DFT results

- NaLiTaNbO6 in R3: MACE-MPA-0 (machine-learned potential) average volume per atom 11.8 Å³/atom
- intermetallic ThRhGa in P-62m, no. 189: r²SCAN average volume per atom 20.3 Å³/atom
- delafossite PdCoO$_{2}$: LDA average volume per atom 9.8 Å³/atom
- MnZnS$_{2}$ (manganese zinc sulfide) in P3m1, no. 156: r²SCAN (remark: not the ground state) average volume per atom 20.9 Å³/atom
- SnGe2Si5 in Cm: GFN1-xTB (tight binding) average volume per atom 23.6 Å³/atom
- In$_{6}$Sb$_{3}$PAs$_{2}$ in P3m1, no. 156: GGA-PBE average volume per atom 32.5 Å³/atom
- Pb4Te3Se in Pm-3m: GFN1-xTB (tight binding) average volume per atom 29.2 Å³/atom
- CsAuIBr$_{2}$ in Fmmm, no. 69: GGA-PBEsol (remark: doubtful) average volume per atom 35.1 Å³/atom
- TeSe$_{5}$ in C2, no. 5: r2SCAN+D3(BJ) average volume per atom 28.3 Å³/atom
- Bi$_{2}$SeTe$_{2}$ in R3m, no. 160: rev-vdW-DF2 average volume per atom 32.6 Å³/atom
- ordered In$_{0.75}$Al$_{0.25}$P$_{0.75}$Sb$_{0.25}$ in Cm, no. 8: GGA-PBEsol average volume per atom 26.2 Å³/atom
- GaSe (gallium selenide) in C2/m, no. 12: PET-MAD-S 1.6+D3(BJ) (machine-learned potential) average volume per atom 25.1 Å³/atom; vs lab value: GaSe (P63/mmc): volume = 24.24 Å³/atom (diffraction)